1. Al2In2N2PAs (Pmm2, no. 25), -1% (100) biaxial strain: r²SCAN atomic volume 17.6 Å^3/atom
2. ZrWMo2Si8 (P4/mmm): MS0 E_f -0.23 eV per atom
3. HfCuSn (P6_3mc, no. 186), +1% [1-100] uniaxial strain: MACE-MPA-0 (machine-learned potential) atomic volume 18.7 Å^3/atom
4. NaAgO (Cmme, no. 67): DD-RSH-CAM theoretical bandgap energy 2.76 eV
5. In3AlNAs3 (Cm, no. 8): r²SCAN (remark: without LO-TO splitting) ω_max(Γ) 606 1/cm
6. Cu3Ga (Fm-3m, no. 225): r²SCAN mass density 8.892 g cm⁻³, average nearest-neighbor distance ⟨d_NN⟩ 2.509 Å, length of lattice vector a 5.794 Å, mean Cu-site bond distance (CN = 8) 2.509 Å
7. Hf2ZrMoSi2 (Fmm2, no. 42): TM atomic volume 17.3 Å^3/atom
8. TaAu (Cmmm, no. 65): vdW-DF-cx atomic volume 17.1 Å^3/atom
9. YCu4Al (F-43m): rev-vdW-DF2 DOS near E_F (about ±0.2 eV) 0.141 states/eV per atom
10. CuAu-ordered GaAlAs2 (P-4m2), -1.5% biaxial strain in the (100) plane: HSE theoretical smallest valence-to-conduction band gap at the same k-point 1.861 eV
11. PtSn (P2_13, no. 198): BEEF-vdW E_f -0.34 eV per atom; vs expt.: PtSn (P63/mmc): formation enthalpy -117.2 kJ/mol, or -0.6071 eV/atom (298 K, direct calorimetry)
12. Ca2Mg2AsS2Cl (Imm2, no. 44), constrained to the Ca2Mg2AsSe2Cl lattice: GGA-PBEsol lowest zone-centre optic mode frequency (negative when imaginary) -104.9 1/cm, average electronic part of the relative permittivity 6.079, zero-frequency electronic refractive index (directional average) 2.466
13. Ta2NbWRu2 (Cmmm, no. 65): HSE lowest zone-centre optic mode frequency (negative when imaginary) 100.9 1/cm
14. Hf3MoRu2 (P4/mmm, no. 123): LAK (remark: doubtful: it includes the strain energy of another functional's geometry) E_f -0.59 eV per atom
15. Mg5ZnO6 (R32, no. 155), -1% (0001) biaxial strain: r²SCAN atomic volume 10.9 Å^3/atom
16. Mg6La4AgAu (Fmm2, no. 42): SevenNet-l3i5 (machine-learned potential) (remark: doubtful: it relaxed to a cell whose proportions differ from the given one's by over 8%) lowest zone-centre optic mode frequency (negative when imaginary) -49.61 1/cm
17. SrCoRuGe2 (I-4m2, no. 119): GAM E_f -0.12 eV per atom
18. BiF3 (Cmcm): GGA-PBEsol average electronic part of the relative permittivity 3.693, zero-frequency electronic refractive index (directional average) 1.922; vs expt.: BiF3 (cubic, Fm-3m): refractive index 1.74 (at 589 nm)
19. TaIr2 (Cmcm): HSE (remark: doubtful: it includes the strain energy of another functional's geometry) E_f -0.62 eV per atom
20. NbRh4Al5 (P4/mmm), on the lattice of NbNi4Al5: GGA-PBEsol resistivity ρ at 300 K 9.0 uOhm cm
21. Rb2CaCl2I2 (I4/mmm, no. 139), at 1.5 GPa: LAK theoretical bandgap energy 4.84 eV
22. CuBiS2 (R-3m, no. 166): r²SCAN+D4 lowest zone-centre optic mode frequency (negative when imaginary) 47.76 1/cm, average electronic part of the relative permittivity 8.555, zero-frequency electronic refractive index (directional average) 2.925
23. AuCu (Pm-3m, no. 221): GGA-PBEsol E_f -0.05 eV per atom; vs expt.: AuCu (phase not stated): formation enthalpy -0.0967 eV/atom (298.15 K)
24. RaSnF6 (R-3, no. 148), at 6 GPa: r²SCAN (remark: without LO-TO splitting) ω_max(Γ) 590 1/cm
25. TaNi (Cmcm, no. 63): HSE12s theoretical bandgap energy 0.00 eV
26. Ti2V2Pt (I4/mmm, no. 139): HSE atomic volume 14.6 Å^3/atom
27. BaMnGa2Ge (P4/mmm, no. 123), +2.4% (100) biaxial strain: MACE-MPA-0 (machine-learned potential) energy difference ΔE with respect to the unstrained lattice 11.18 meV atom⁻¹, half-trace of the in-plane stress tensor (compression negative) 3.159 GPa
28. Sc2Si3 (Fdd2, no. 43): TM DOS near E_F (about ±0.2 eV) 0.373 states/eV per atom
29. ZrAuGa (F-43m), +0.75% uniaxial strain along [001]: SevenNet-l3i5 (machine-learned potential) energy difference ΔE with respect to the unstrained lattice 0.248 meV atom⁻¹, uniaxial normal stress (compression negative) 0.500 GPa
30. CuHgTlTe3 (Cm, no. 8): PET-OMAD-S (machine-learned potential) modulus of rigidity (Hill average) 14.08 GPa, isotropic Young's modulus in the Voigt–Reuss–Hill (VRH) scheme 38.11 GPa, Poisson's ratio from the Hill-averaged bulk and shear moduli 0.354, longitudinal wave velocity of the polycrystalline aggregate 2.905 km s⁻¹, polycrystalline transverse sound velocity 1.382 km s⁻¹, θ_D from elastic constants 145.8 K
31. LaEr2Ga (P4/mmm, no. 123): GGA-PBEsol (remark: doubtful) E_f -0.35 eV per atom
32. CoV (Pm-3m): MS-B86bl E_f -0.23 eV per atom